First-principles data

## inverse Heusler Fe$_2$CoGa
the study of a magnetic slab (r2SCAN) results
bulk-to-surface increase in magnetic moment Δμ of the most strongly magnetic species: 0.29 Bohr magnetons

## Zr3GeAs5 (space group Pm)
r2SCAN results
modulus of rigidity: 78 GPa
elastic modulus (E): 192 GPa

## orthorhombic La$_5$Ni$_2$Cu$_5$ (space group Cmcm)
r2SCAN results
remark: the magnetic order is undecided
net spin moment: 0.03 Bohr magnetons per atom

## orthorhombic Ca$_7$PbTi$_{16}$O$_{40}$ (space group Fmm2)
r2SCANh results
atomic volume: 12.8 Å^3/atom

## orthorhombic BaYAgSe$_3$ (space group Cmcm)
HSE06 results
theoretical E$_g$^dir: 2.38 eV
theoretical band gap with SOC: 1.97 eV

## L21 CuAuZn$_2$
r2SCAN results
atomic volume: 14.1 Å^3/atom
measured: volume = 14.38 Å³/atom (diffraction)

## inverse perovskite Ba$_3$PbO (space group Pm$\bar{3}$m)
r2SCAN results
E$_f$: -1.61 eV per atom

## cubic Li$_3$Pb (space group Fm$\bar{3}$m), (111) facet
r2SCAN results
remark: on (111), next to Li and Pb
r²SCAN barrier height E$_b$ for dissociative chemisorption of gaseous H$_2$: 0.68 eV
E$_{ads}$(dissociated H$_2$, adjacent fragments, r2SCAN): 0.41 eV
E$_{TS}$ for H$_2$ dissociation in r2SCAN: 0.68 eV

## MgCu2SiTe4 (space group I-42m)
PBEsol results
net spin moment: 0.00 Bohr magnetons per atom

## rhombohedral Mg$_2$TeSe (space group R3m)
r2SCAN+rVV10 results
net spin moment: 0.00 Bohr magnetons per atom

## tetragonal BaMg$_9$Rh$_2$ (space group I4$_1$/amd)
r2SCAN results
density ρ: 3.49 g/cm3
E$_{compound}$ − E$_{competing}$ phases: 14 meV atom⁻¹
atomisation energy per atom: 2.61 eV per atom
electronic DOS g(E$_F$): 0.50 per eV per atom

## tetragonal La$_2$Ni$_4$GeSb$_3$ (space group P4mm), (112) facet
r2SCAN results
r2SCAN molecular adsorption energy of H$_2$O: -0.87 eV

## cubic Sc$_6$Mg$_2$O (space group Fm$\bar{3}$m)
r2SCAN+rVV10 results
E$_f$: -0.70 eV per atom

## tetragonal BaZnPF (space group P4/nmm)
HSE06+D3 results
E$_f$: -2.09 eV per atom

## Ti2GeO6 (space group P42/mnm)
r2SCAN results
E$_f$: -2.79 eV per atom

## hexagonal SiP$_2$O$_7$ (silicon pyrophosphate) (space group P6$_3$/m)
HSE06 results
theoretical band gap: 8.19 eV

## 1T-NiTe2 (space group P-3m1)
HSE06 results
theoretical band gap: 0.00 eV
measured: band gap = 0 eV (a metal, no gap)

## Ba4Pd (space group P2/m), (100) surface
r2SCAN results
surface energy: 0.26 J/m^2

## cubic Gd$_3$MgN (space group Pm$\bar{3}$m)
r2SCAN+rVV10 results
net spin moment: 4.52 Bohr magnetons per atom

## orthorhombic ScWSi (space group Pnma), (101) facet
RPBE results
DFT-RPBE adsorption energy E$_{ads}$ of H: -1.06 eV
DFT-RPBE adsorption energy E$_{ads}$ of Cl: -2.53 eV
difference in energy of adsorption (H minus Cl) at the GGA-RPBE level: 1.47 eV

## β-calcium tetraborate
HSE06 results
atomic volume: 8.1 Å^3/atom

## Sm6MoO12 (space group R-3)
r2SCAN results
atomic volume: 14.5 Å^3/atom

## cubic ZrZn (space group Pm$\bar{3}$m), (110) facet
r2SCAN results
r2SCAN molecular adsorption energy of H$_2$: -0.43 eV

## ZrAu3 (space group Pmmn), (021) surface
RPBE results
DFT-RPBE adsorption energy E$_{ads}$ of O: -0.81 eV
E$_{ads}$ of OH (RPBE): -1.45 eV
relative adsorption energy E$_{ad}$(O) − E$_{ad}$(OH) at the RPBE level: 0.65 eV

## monoclinic CaNi$_3$ZnAl (space group P2/m)
r2SCAN results
E$_f$: -0.34 eV per atom

## monoclinic SiSeS (space group P2$_1$/c)
r2SCAN+rVV10 results
atomic volume: 24.6 Å^3/atom

## orthorhombic NaAuPb$_2$ (space group Cmcm), point defect $\mathrm{Va_{Na}}^{0}$, Na-rich
r2SCAN results
formation enthalpy: 0.97 eV

## tetragonal AgBS$_2$ (space group I$\bar{4}$2d)
r2SCAN results
modulus of rigidity: 27 GPa
elastic modulus (E): 73 GPa

## DyZnPO (space group R-3m), (0001) surface
RPBE results
DFT-RPBE adsorption energy E$_{ads}$ of H: 1.19 eV

## Zr2GaSb3 (space group P-4m2)
r2SCAN results
density ρ: 7.57 g/cm3
E$_{compound}$ − E$_{competing}$ phases: -23 meV atom⁻¹
atomisation energy per atom: 4.30 eV per atom
electronic DOS g(E$_F$): 0.32 per eV per atom

## monoclinic Zn$_{15}$TlSi$_{16}$As$_{16}$P$_{16}$ (space group C2)
r2SCANh results
E$_f$: -0.31 eV per atom

## beta-silicon nitride
r2SCAN results
ε$_∞$ (r2SCAN): 4.00
measured: electronic permittivity = 4